Calculated properties

Crystal & Space group & Case & Functional & Result & measured \\
\hline
Al1 Co1 Ir2 & P3m1, trigonal & (11$\bar{2}$0) slab, t$_{film}$ = 4.1 Å & HSE06 & computed band gap 0.00 eV & - \\
D03 Fe$_3$Ge & - & - & LDA & density of states within about 0.4 eV of the Fermi level 1.062 states/eV per atom; spin polarisation near the Fermi level 13.68 %; largest spin moment on one atom 2.384 μB & Fe3Ge (Pm-3m): ordered moment = 2.2 μB (for Fe, by magnetisation measurements) \\
ordered GeSe$_{0.75}$Te$_{0.25}$ & P2$_1$/m, monoclinic & nanosheet, number of layers: 1 & mBEEF & electron affinity 3.45 eV & - \\
Al1 As2 Hf6 & P$\bar{6}$2m, hexagonal & (10$\bar{1}$0) slab, t$_{film}$ = 18.8 Å & r2SCAN & work function 3.70 eV & - \\
Fe1 In2 Se4 & I$\bar{4}$2m, tetragonal & (101) slab, t$_{film}$ = 5.1 Å & r2SCAN & largest spin moment on one atom 3.416 μB & - \\
Ir1 La1 & P6$_3$/mmc, hexagonal & point defect Ba$_\text{La}$, 1 in every 16 substituted & HSE06 & substitution energy 1.88 eV & - \\
Cu1 In2 Pd8 & C2/m, monoclinic & (100) slab, t$_{film}$ = 13.3 Å & HSE06 & density of states within about 0.2 eV of the Fermi level 0.310 states/eV per atom & - \\
Ca1 O3 & - & (010)-oriented slab, ~9 Å thick, outermost O replaced by Se & HSE06 & electron affinity 3.61 eV & - \\
4H-SiC & - & - & HSE06 & computed widest gap near the Fermi level 3.238 eV; computed gap between filled and empty levels 3.238 eV & band gap = 3.26 eV (4H polytype) \\
Po1 Y1 & Fm$\bar{3}$m, cubic & - & PBEsol & density of states within about 0.2 eV of the Fermi level 0.645 states/eV per atom; mean Fermi velocity 7.136 10⁵ m/s & - \\
MgZr3Rh4 & R-3m & (11-20) surface, 6.8 Å film & HSE06 & computed band gap 0.00 eV & - \\
InGa3P2Sb2 & P-4m2 & neutral P-on-In antisite, 32-atom cell & WC & computed gap between filled and empty levels 0.000 eV & - \\